Within mBEEF, the (10-10) surface of Rb2NaRhCl6 in P-3m1 (18.0 Å film) is found to have an ionization potential of 5.94 eV. ordered YSc₂.₅In₀.₅N₄ in R3m was studied in DFT-HSE06, where its computed largest eigenvalue gap in the neighborhood of the Fermi level equals 1.183 eV and its computed energy of the lowest unoccupied state relative to the highest occupied state equals 1.183 eV. Within DFT-HSE06, TiNi5 in F-43m is found to have a B_0 of 209 GPa. Within PET-OMAD-S (machine-learned potential), V_Ge⁰ (next to 2 Ge and 2 Si) in ordered Ge₀.₆Si₀.₄ in I4₁/amd (supercell of 30 atoms, under silicon-rich conditions) (remark: doubtful: a label or description may not fit the structure that was computed) is found to have a defect formation enthalpy ΔH_f of 2.50 eV. Ir₇Ti₄Si₆ in Im3̄m was studied in DFT-r2SCAN, where its unit cell dimension a equals 7.882 Å. the In₂Ag₃Au₃(112̄0) surface in P3m1 (7.4 Å thin film) was studied in DFT-PBEsol, where its near-Fermi-level density of states (DOS, window half-width ≈ 0.2 eV) equals 0.311 states/eV per atom. lead carbonate in R32 was studied in DFT-HSE06, where its computed band gap E_g equals 4.49 eV. As measured, PbCO3 (Pnma) has a band gap of 4.4 eV. Ni₂Pt₅CoFe₈ in P1̄ (far configuration) was studied in vdW-DF2, where its near-Fermi-level density of states (DOS, window half-width ≈ 0.4 eV) equals 0.939 states/eV per atom, its spin polarisation in the vicinity of the Fermi level equals -29.37 %, its net spin magnetization integrated over the cell equals 52.12 Bohr magnetons and its largest atomic spin magnetic moment equals 2.749 Bohr magnetons. Sn₂MnZr₆ in P6̄2m was studied in DFT-r2SCAN, where its near-Fermi-level density of states (DOS, window half-width ≈ 0.4 eV) equals 0.960 states/eV per atom. Cd₂ZnCo₆Si₃ in Cmmm was studied in DFT-PBEsol (remark: doubtful: it relaxed to a cell whose proportions differ from the given one's by over 8%), where its V/N equals 11.8 Å³ per atom. the MnP-type iridium monosilicide(110) surface in Pnma (9.8 Å thin film) was studied in r2SCAN+D3(BJ), where its work function equals 4.92 eV. In the lab, IrSi (Pnma) shows a work function of 5.08 eV (photoemission in UHV). Within SG4, Cu_Pt⁰ (next to 2 Cu and 10 Pt) in CuPt₈ in I4/mmm (27-atom supercell) is found to have a near-Fermi-level density of states (DOS, window half-width ≈ 0.4 eV) of 1.284 states/eV per atom. the Pd₂AsSe(001) surface in P2₁/c (5.7 Å thin film) was studied in AM05, where its work function equals 4.85 eV. Lu_Bi in rhombohedral bismuth ferrite (on 1 of 8 sublattice sites) was studied in MS-PBEl (remark: doubtful: it includes the strain energy of another functional's geometry), where its ΔE_sub equals -5.70 eV. Within DFT-r2SCAN, Mo_V in B2 RuV in Pm3̄m (on 1 of 16 sublattice sites) is found to have a ΔE_sub of 0.94 eV. N substituting for O (next to 2 Ge) in Ba2CuGe2O7 in P-421m (1 in 28) was studied in DFT-r2SCAN, where its ΔE_sub equals 4.79 eV. Within DFT-r2SCAN, ordered Rb₀.₅K₀.₅MgSb in P4mm is found to have a B_0 of 23 GPa. Within DFT-HSE06, In₂AgNiPd in P3m1 is found to have a V/N of 18.2 Å³ per atom. Lu substituting for Sr in SrZrO3 in Pnma (1 in 8) was studied in DFT-r2SCAN, where its computed largest eigenvalue gap in the neighborhood of the Fermi level equals 4.487 eV and its computed energy of the lowest unoccupied state relative to the highest occupied state equals 0.000 eV. Within DFT-HSE06, the (110) surface of Mg5Pd4Sn in P4/mmm (8.8 Å film) is found to have a computed band gap E_g of 0.00 eV. Within MACE-MPA-0 (machine-learned potential), Ru_Cr in IrCr₃ in Pm3̄n (on 1 of 24 sublattice sites) is found to have a ΔE_sub of 0.23 eV. Within DFT-r2SCAN, ordered InAs₀.₄Sb₀.₆ in Cm is found to have a unit cell dimension a of 14.96 Å, a b of 4.520 Å, a c-axis length of 11.04 Å, a calculated density of 5.580 g/cm^3, an average nearest-neighbor distance of 2.706 Å and a β (conventional cell) of 119.7 deg. Bᵢ⁰ in MoBa₂O₄ in I4/mmm (35-atom supercell) was studied in DFT-HSE06, where its near-Fermi-level density of states (DOS, window half-width ≈ 0.4 eV) equals 0.262 states/eV per atom. TaNbN2 in P-6m2 was studied in MACE-MPA-0 (machine-learned potential), where its E_f equals -1.09 eV/atom.